DFT results

With LDA, we obtain for NaRa2O6I (space group Fm-3m, No. 225) an electron band mass of 0.42 m0.
With PBEsol+D3(BJ), we obtain for BCl3 (space group P6_3/m, No. 176) (external pressure of 2 GPa) a volume per atom of 21 A^3/atom. Measurements on BCl3 (P63/m) at ambient pressure find a volume of 26.21 Å³/atom (diffraction).
Calculations on InAl3Ga3P4Sb3 (space group Cm) with PBEsol (remark: without LO-TO splitting) yield a maximum zone-center phonon frequency (no LO-TO splitting) of 419 cm⁻¹.
With PBEsol, we obtain for GeSi2 (space group P-3m1, No. 164) (external pressure of 1.5 GPa) a volume per atom of 20 A^3/atom.
With PBEsol, we obtain for Sc2RhAu (space group P4/mmm, No. 123) a volume per atom of 18 A^3/atom.
With HLE16, we obtain for NaLi3ZrSe4 (space group P-43m) a calculated Eg^dir of 3.175 eV.
With HSE06, we obtain for NaTlS (space group P3m1, No. 156) a calculated band gap Eg of 2.1 eV.
With PBEsol, we obtain for Sr2PtH4 (space group I4/mmm) (+1% biaxial strain in the (001) plane) a volume per atom of 14 A^3/atom.
With PBEsol, we obtain for Gd3YO (space group Pm-3m, No. 221) (external pressure of 0.5 GPa) a unit-cell parameter a of 4.889 Å, a ρ_calc of 8.194 g cm⁻³, an average nearest-neighbor distance of 2.647 Å and a mean bond length between the Gd site and its 2 nearest neighbours of 2.445 Å.
With MS2, we obtain for NaGeP (space group P3m1, No. 156) a volume per atom of 22 A^3/atom.
Calculations on CoZn (space group Pm-3m) with PBEsol+DMFT yield a max. long-lived d moment (PM state) of 0.452 μB, an instantaneous d-shell moment (maximum over sites) of 1.393 μB and a QP mass enhancement of 1.855.
Calculations on Mg2GaAsN4 (space group Pmn2_1, No. 31) with PBEsol yield an enthalpy of formation of -0.6 eV atom⁻¹.